DFT results

We ran N12 on half-Heusler ZrRuTe and found that its elastic stiffness constant C44 is 70.60 GPa, its Hill-averaged Poisson ratio is 0.299, its speed of sound (longitudinal, polycrystalline) is 5.352 km s⁻¹, its isotropic aggregate V_S is 2.863 km s⁻¹ and its Debye temperature from elastic constants is 350.5 K.
We ran PET-OMAD-S (machine-learned potential) on Ca2Mg2SiGe5 (Pm) and found that its enthalpy of formation is -0.23 eV/atom.
When NaInS2 (R3m, no. 160) is calculated with DFT (PBEsol) (remark: without LO-TO splitting), the highest phonon wavenumber at q = 0 (without LO–TO splitting) is 285 1/cm. In the lab, NaInS2 (rhombohedral layered, R-3m) shows a highest zone-centre phonon of 293 cm⁻¹ (film, 300 K, Raman).
When Ge3Pb2C3 (Fmm2, no. 42) is calculated with DFT (PBEsol), the density of electronic states g(E) within roughly 0.2 eV on either side of the Fermi level is 0.039 states/eV per atom, the Voigt–Reuss–Hill shear modulus is 59.06 GPa, the E_Hill is 148.2 GPa, the Hill-averaged Poisson ratio is 0.255, the speed of sound (longitudinal, polycrystalline) is 4.736 km s⁻¹ and the isotropic aggregate V_S is 2.717 km s⁻¹.
We ran AM05 on AgCuPS4 (I-4, no. 82) (-3% biaxial strain in the (001) plane) and found that its density of electronic states g(E) within roughly 0.2 eV on either side of the Fermi level is 0.808 states/eV per atom.
We ran DFT (PBEsol) on Zn4AuCu (P4/mmm) and found that its lowest optical-branch frequency at the BZ center (negative for an imaginary mode) is 73.81 1/cm.
When Cr3Si-type trimolybdenum silicide (on the lattice of Ti3Si) is calculated with DFT (PBEsol), the lowest optical-branch frequency at the BZ center (negative for an imaginary mode) is 134.9 1/cm.
We ran DFT (r2SCAN) on Ti3Co2Ag3 (P-62m, no. 189) and found that its density of electronic states g(E) within roughly 0.2 eV on either side of the Fermi level is 0.538 states/eV per atom.
We ran DFT (PBEsol) on Ti3NbB4 (Cm, no. 8) and found that its cell volume per atom is 10.6 A^3/atom.
We ran r2SCAN+rVV10 on Co4Ni3Pt3Cu2 (I4/mmm, no. 139) and found that its net magnetization is 0.91 μB per atom.
When BaLaAu2Sn2 (C2/m) is calculated with WC, the cell volume per atom is 27.7 A^3/atom.
When ScHfTaO6 (P42nm) is calculated with DFT (r2SCAN), the enthalpy of formation is -3.56 eV/atom.